According to GW (G₀W₀@PBE), ε-iron monosilicide (+1% biaxial strain in the (111) plane) (remark: doubtful: the step to a band edge, which was taken from another method's bands, may not hold here) has a calculated min. direct gap of 0.178 eV. Experimentally, unstrained FeSi (cubic FeSi (B20), P213) has a smallest direct gap of 0.07 eV (single crystal, 7 K, spectroscopic ellipsometry).
At the PBEsol+U level, strontium titanium oxide [P4mm] shows a calculated min. direct gap of 2.545 eV. Measurements on SrTiO3 (cubic perovskite, Pm-3m) find a smallest direct gap of 3.77 eV (single crystal, 300 K, spectroscopic ellipsometry).
According to r2SCAN+rVV10, W2Mo2S3Se5 [Pm] has a calculated min. direct gap of 1.273 eV.
At the HSE06@PBE level, Hf3ZrS8 (hafnium zirconium sulfide) [P-4m2] shows a calculated min. direct gap of 1.661 eV.
At the GW (G₀W₀@PBE) level, BaCaOSe [P4/mmm] shows a calculated min. direct gap of 2.888 eV.
According to TPSS, cubic barium titanium oxide [Pm-3m] (at 4 GPa) has a calculated min. direct gap of 2.119 eV. Experimentally, BaTiO3 (Pm-3m) at ambient pressure has a band gap of 3.41 eV (thermal gap from high-temperature equilibrium conductivity (above 600 C), conductivity minimum vs PO2).
At the r2SCAN meta-GGA level, AlBN2 [P3m1] (+1.5% biaxial strain in the (0001) plane) shows a calculated min. direct gap of 5.121 eV.
At the HSE06 hybrid DFT level, TaNbO5 (tantalum niobium oxide) [Pm] shows a calculated min. direct gap of 4.106 eV.
At the PBE+D3(BJ) level, antimony(III) sulfide [C2/m] (-3% uniaxial strain along [100]) shows a calculated min. direct gap of 0.907 eV. Experiment gives unstrained Sb2S3 (Pnma) a smallest direct gap of 1.72 eV (single crystal, direct, optical absorption).
According to LDA (VWN), SnPb2SeTe2 [P-3m1] has a calculated min. direct gap of 0.328 eV.
At the HSE06 hybrid DFT level, PbSnI4 (lead tin iodide) [R-3m] (+0.5% biaxial strain in the (0001) plane) shows a calculated min. direct gap of 2.528 eV.
According to HSE06@PBE, B2NP [Cm] (+1.5% biaxial strain in the (001) plane) has a calculated min. direct gap of 1.962 eV.
According to GW (G₀W₀@PBEsol), Sr2HfPbO6 (strontium hafnium lead oxide) [Fm-3m] (at 5 GPa) has a calculated min. direct gap of 4.220 eV.
At the HSE06 hybrid DFT level, Ga2ScInO6 (gallium scandium indium oxide) [R3] (-2% biaxial strain in the (0001) plane) shows a calculated min. direct gap of 4.770 eV.
At the PBE0@PBE level, NaPdPSe4 [I4/mcm] (-0.5% biaxial strain in the (100) plane) shows a calculated min. direct gap of 2.788 eV.
According to GLLB-SC, Sr2HfZrN4 (strontium hafnium zirconium nitride) [C2/m] (+4.5% uniaxial strain along [100], other dimensions held) has a calculated min. direct gap of 1.930 eV.
At the GW (G₀W₀@PBE) level, cubic trilithium bismuthide [Fm-3m] (-2.25% uniaxial strain along [111], other dimensions held) shows a calculated min. direct gap of 1.902 eV.
According to HSE06@PBE, K2NaCl3 (potassium sodium chloride) [P-3m1] has a calculated min. direct gap of 6.253 eV.
According to WC, Sc5InN6 (scandium indium nitride) [C2/m] has a calculated min. direct gap of 1.495 eV.
At the GW (G₀W₀@PBEsol) level, Al3GaP4 (aluminum gallium phosphide) [P-43m] shows a calculated min. direct gap of 2.202 eV.
At the DFT (PBEsol) level, InAlO3 [C2/m] shows a calculated min. direct gap of 2.324 eV.
At the rSCAN level, SiGe [R-3m] (-1.5% biaxial strain in the (11-20) plane) shows a calculated min. direct gap of 1.115 eV.
At the HSE03 level, Sc2InAlO6 [R3] shows a calculated min. direct gap of 4.810 eV.
At the HSE06 hybrid DFT level, orthorhombic tin(II) selenide [Pnma] (+0.75% shear strain between [001] and [100]) shows a calculated min. direct gap of 1.148 eV. In the lab, unstrained SnSe (Pnma) shows a smallest direct gap of 1.3 eV.